Calculated properties

At the optB88-vdW level, MgPd2Ag (Fm-3m) shows a V/N of 16.3 Å3/atom.

At the LDA level, YTeF (P63/mmc) shows a V/N of 23.2 Å3/atom.

At the MACE-MPA-0 (machine-learned potential) level, NiAuSn (I4/mmm) shows a V/N of 17.8 Å3/atom.

At the SevenNet-l3i5 (machine-learned potential) level, TiWN (P4/nmm) shows a V/N of 11.8 Å3/atom.

According to PBEsol, BeRuSi (I4mm) has a V/N of 11.1 Å3/atom.

At the PBEsol level, KIrS2 (P-3m1) shows a V/N of 20.0 Å3/atom.

At the PET-OMat-S (machine-learned potential) level, ScSb (scandium antimonide) (P63/mmc) shows a V/N of 26.2 Å3/atom. In the lab, ScSb (Fm-3m) shows a volume of 25.05 Å³/atom (diffraction).

According to PBEsol+U, RbNiO6I (P312) (at 6 GPa) has a V/N of 13.9 Å3/atom.

According to MACE-MPA-0 (machine-learned potential), Sc3Pd2GaSn3 (P-6) has a V/N of 20.3 Å3/atom.

At the r2SCAN level, PdPt6Ni5 (Immm) shows a V/N of 13.5 Å3/atom.

At the BEEF-vdW level, Ag2IrI6 (R-3) shows a V/N of 36.4 Å3/atom.

At the MACE-MPA-0 (machine-learned potential) level, β-tungsten diphosphide shows a V/N of 14.6 Å3/atom. Experiment gives it a volume of 14.64 Å³/atom (diffraction).

At the MACE-MPA-0 (machine-learned potential) level, FeCo2PtN (P4/mmm) (at a pressure of 9 GPa) shows a V/N of 10.5 Å3/atom.

According to r2SCAN, Ta4Ti3 (P6/mmm) has a V/N of 17.7 Å3/atom.

At the r2SCAN+SOC level, BaAuGa2 (Cmcm) shows a V/N of 24.7 Å3/atom.

At the r2SCAN level, Mg6RhPt5 (Cmmm) shows a V/N of 15.2 Å3/atom.